Task: estimate the HSE result for Nb2Tl (space group No. 139) (remark: without LO-TO splitting).
Answer: ω_max(Γ) 219 1/cm

Task: estimate the PET-OMat-S (machine-learned potential) result for C15 NbCr2 (space group Fd-3m) (+0.8% uniaxial strain along [001]) (remark: without LO-TO splitting).
Answer: ω_max(Γ) 388 1/cm

Task: estimate the GGA-PBEsol result for Fr2CaCl4 (space group I4/mmm) (remark: without LO-TO splitting).
Answer: ω_max(Γ) 273 1/cm

Task: estimate the LDA result for GeSi (space group No. 38) (remark: without LO-TO splitting).
Answer: ω_max(Γ) 481 1/cm
As measured, Si0.5Ge0.5 (diamond-type random alloy, Fd-3m) has a highest zone-centre phonon of 490 cm⁻¹ (film, 300 K, Raman scattering).